orthorhombic Cr7C3: calculated and measured properties

Volume. Calculations give 9.05 Å³/atom with AM05, 9.09 Å³/atom with PBEsol, 11.41 Å³/atom with r²SCAN0, 9.38 Å³/atom with PBE, 9.16 Å³/atom with vdW-DF-cx, 9.35 Å³/atom with r2SCAN, 9.5 Å³/atom with revPBE, 11.22 Å³/atom with B3LYP, 9.38 Å³/atom with optB88-vdW, 11.03 Å³/atom with HSE06, 9.26 Å³/atom with rev-vdW-DF2, 8.88 Å³/atom with LDA, 10.87 Å³/atom with PBE0 and 9.54 Å³/atom with rVV10. Measurements give 9.63 Å³/atom (diffraction).

Formation energy. Calculations give -0.009 eV/atom with BLYP, 0.052 eV/atom with vdW-DF2, 0.042 eV/atom with r²SCAN+D3, 0.299 eV/atom with PBE0, -0.189 eV/atom with PBEsol, -0.159 eV/atom with revPBE+D3, 0.074 eV/atom with r2SCAN, -0.146 eV/atom with PBE+D3, 0.275 eV/atom with HSE06, -0.106 eV/atom with OFR2, -0.204 eV/atom with LDA, -0.103 eV/atom with PET-OMATPES (a learned potential that was trained on r²SCAN), at its own relaxed structure and not DFT's, -0.109 eV/atom with PBE and 0.045 eV/atom with r²SCAN+D4. Experiment gives -149.2 kJ/mol, or -0.1546 eV/atom (formation enthalpy, 298 K, adiabatic oxygen combustion calorimetry).